Computed values

According to hybrid DFT (HSE06), an In substitutional on Ge (InGe) in GeMnO3 ilmenite (1 in 8) has a theoretical widest gap near the Fermi level of 2.407 eV, a theoretical gap between filled and empty levels of 0.000 eV, a net spin moment of the cell of 1 μB and a largest spin moment on one atom of 4.551 μB.

According to DFT (LDA), the (110) surface of AlTaO4 [C2/m] (3.6 Å film) (remark: doubtful: it includes the strain energy of another functional's geometry) has a surface energy of 1.13 J/m2.

According to DFT (PBE), a neutral vacant W site (VW) in tungsten iridium oxide (WIrO6) [P4/mmm, tetragonal] (32-atom cell) has a density of states within about 0.4 eV of the Fermi level of 0.504 states/eV per atom.

According to DFT (r2SCAN), a neutral Fe interstitial in FeSbO4 [F222] (36-atom cell) has a largest shift of a host atom of 0.715 Å.

At the hybrid DFT (HSE06) level, an isolated sheet of Ga6SSe2Te3 (remark: doubtful) shows an electron affinity of 3.49 eV.

At the r2SCAN+rVV10 level, In substituting for W in WMoSe3Te [P3m1] (1 in 4) (remark: doubtful: it includes the strain energy of another functional's geometry) shows a substitution energy of 3.50 eV.

According to MACE-MPA-0 (machine-learned potential), aluminum tantalum niobium oxide (Al4Ta3NbO16) [Immm, orthorhombic] has a formation energy of -3.01 eV/atom.

According to hybrid DFT (HSE06), GeN8Si5 [I-4, tetragonal] has a theoretical widest gap near the Fermi level of 5.239 eV and a theoretical gap between filled and empty levels of 5.239 eV.

According to RPBE, the (110) surface of B2 NiAl [Pm-3m] (8.1 Å film) has a density of states within about 0.2 eV of the Fermi level of 0.493 states/eV per atom.

According to DFT (LDA), the (11-20) facet of wurtzite GaSb [P6_3mc, hexagonal] (12.9 Å film) has an ionization energy of 4.80 eV. In experiments on GaSb (F-43m), the ionisation energy is 4.91 eV.

At the DFT (LDA) level, the (11-20) facet of Ag-Al compound AgAl6 [R-3, rhombohedral] (11.3 Å film) shows a density of states within about 0.2 eV of the Fermi level of 0.409 states/eV per atom.

At the DFT (r2SCAN) level, a neutral Li interstitial in Cd4Hg2S3Se3 [P3m1] (36-atom cell, from the pure elements) shows a formation energy of -1.09 eV.

According to DFT (r2SCAN), a sheet of Sb4Se3Te3 has an ionization energy of 5.18 eV.

According to TPSS, the (110) facet of rock-salt HRb [Fm-3m, cubic] (4.2 Å film) has a theoretical smallest direct gap of 3.029 eV. Experiment gives bulk HRb (Fm-3m) an optical gap of 4.91 eV (at an unstated temperature, by optical transmission).

At the PET-OMat-S (machine-learned potential) level, the (0001) facet of Ta-Co compound TaCo3 [R-3m, rhombohedral] (4.1 Å film) shows a surface energy of 2.36 J/m2.

According to DFT (r2SCAN), a neutral vacant As site (VAs) (site 2 of 2) in Al7As2P3Sb2 [R3m, rhombohedral] (56-atom cell, from the pure elements) (remark: doubtful) has a formation energy of 4.41 eV.

At the PET-OMat-S (machine-learned potential) level, a Sc substitutional on Hf (ScHf) in C15 HfZn2 [Fd-3m, cubic] (1 in 8) shows a substitution energy of -0.17 eV.

At the DFT (PBEsol) level, Nb substituting for Te in Rb2TeSe4 [C2/m] (16.7% Nb) shows a net spin moment of the cell of 1 μB and a largest spin moment on one atom of 0.653 μB.

According to r2SCAN+D3(BJ)-ATM, the (110) facet of Cu-Zr compound CuZr2 [C2/m, monoclinic] (9.0 Å film) (remark: doubtful: it includes the strain energy of another functional's geometry) has a surface energy of 2.06 J/m2.

At the PBE+D3 level, an isolated sheet of BiSbSeTe2 [P2/m, monoclinic] (1 layer) shows a theoretical band gap of 0.73 eV.

At the DFT (r2SCAN) level, the (001) surface of GdScO3 [Pnma] (5.4 Å film) shows a net magnetic moment of 1.40 μB/atom.

According to DFT (r2SCAN), a neutral Si interstitial (Si_i) in Ge3Si3Sn2 [Pm, monoclinic] (32-atom cell) has a largest shift of a host atom of 0.760 Å.

According to DFT (PBEsol), the Co-Cu compound Co9Cu5 [P3m1, trigonal] has a lattice constant a of 2.466 Å and a lattice constant c of 28.50 Å.

According to PBE+D3, the (11-20) surface of NaLuS2 [R-3m] (3.8 Å film) (remark: doubtful: it includes the strain energy of another functional's geometry) has a surface energy of 0.95 J/m2.